Simulation summary

tetragonal AgGaGeSe4 (space group I-4, tetragonal)
functional: G0W0 with spin-orbit coupling
calculated energy band gap: 2.3 eV
experimental value: AgGaGeSe4 (tetragonal): band gap 2.27 eV

As2O3 (space group P21)
functional: HSE06
calculated energy band gap: 4.3 eV
experimental value: As2O3 (phase not stated): band gap 4.0 eV

monoclinic Zr2Te3 (space group C2/m, monoclinic)
functional: r2SCAN+rVV10
calculated energy band gap: 0.0 eV

cubic Mg32SiC15 (space group Im-3m, cubic)
functional: r2SCANh
calculated energy band gap: 1.3 eV

triclinic NiSc7Cr8Te8O48 (space group P-1, triclinic)
functional: r2SCAN+U
calculated energy band gap: 0.0 eV

orthorhombic Au4Tl3Sn4 (space group Immm, orthorhombic)
functional: r²SCAN
calculated energy band gap: 0.0 eV

cubic Ba16Zr12Ti3GeO48 (space group Fm-3m, cubic)
functional: r2SCANh
calculated energy band gap: 4.0 eV

trigonal Sr4Cr3O9 (space group P3, trigonal)
functional: HSE06
calculated energy band gap: 1.3 eV

monoclinic BaSb2O4 (space group C2/m, monoclinic)
functional: HSE06
calculated energy band gap: 4.1 eV

orthorhombic Zn2TaN3 (space group Pmc21, orthorhombic)
functional: r2SCAN+rVV10
calculated energy band gap: 1.2 eV
experimental value: Zn2TaN3 (alloy, P63mc): band gap 2.4 eV (film, UV-Vis absorption)

trigonal AlGeO3 (space group P-31m, trigonal)
functional: HSE06
calculated energy band gap: 5.0 eV

Sr2Mg(BO3)2 (space group C2/m)
functional: DD-RSH-CAM with spin-orbit coupling
calculated energy band gap: 8.6 eV
experimental value: optical gap 7.21 eV (single crystal, UV cut-off edge in transmission)

monoclinic SrTi(PO4)2 (space group C2/c, monoclinic)
functional: r2SCAN+rVV10
calculated energy band gap: 3.2 eV
experimental value: SrTi(PO4)2 (phase not stated): optical gap 3.6 eV (UV absorption edge, UV-Vis absorption)

tetragonal AgCd2GaSe4 (space group I-42m, tetragonal)
functional: DD-RSH-CAM with spin-orbit coupling
calculated energy band gap: 1.9 eV
experimental value: AgCd2GaSe4 (phase not stated): band gap 1.74 eV (77 K, approximate value)

monoclinic CuGe2As3 (space group Cc, monoclinic)
functional: HSE06
calculated energy band gap: 0.1 eV

monoclinic CuCdAlS3 (space group Cm, monoclinic)
functional: DD-r2SCANH with spin-orbit coupling
calculated energy band gap: 2.2 eV

tetragonal Sr2ZnMoO6
functional: HSE06
calculated energy band gap: 3.6 eV
experimental value: band gap 2.7 eV (powder, diffuse reflectance)

FeGa2O4 (space group Imma)
functional: r2SCAN+U
calculated energy band gap: 0.7 eV

orthorhombic barium metatantalate (BaTa2O6) (space group Pbam, orthorhombic)
functional: HSE06
calculated energy band gap: 4.5 eV
experimental value: BaTa2O6 (orthorhombic): band gap 4.1 eV

tetragonal CdInAlTe4 (space group I-4, tetragonal)
functional: r2SCAN+rVV10
calculated energy band gap: 1.7 eV

CaNiSi (space group P21/c)
functional: r²SCAN
calculated energy band gap: 0.0 eV

orthorhombic sodium germanate (Na2GeO3) (space group Cmc21, orthorhombic)
functional: QSGW
calculated energy band gap: 8.2 eV

triclinic Y7ZrSi8O28 (space group P1, triclinic)
functional: HSE06
calculated energy band gap: 1.8 eV

monoclinic Ac5Rh2O12 (space group C2/m, monoclinic)
functional: HSE06
calculated energy band gap: 0.1 eV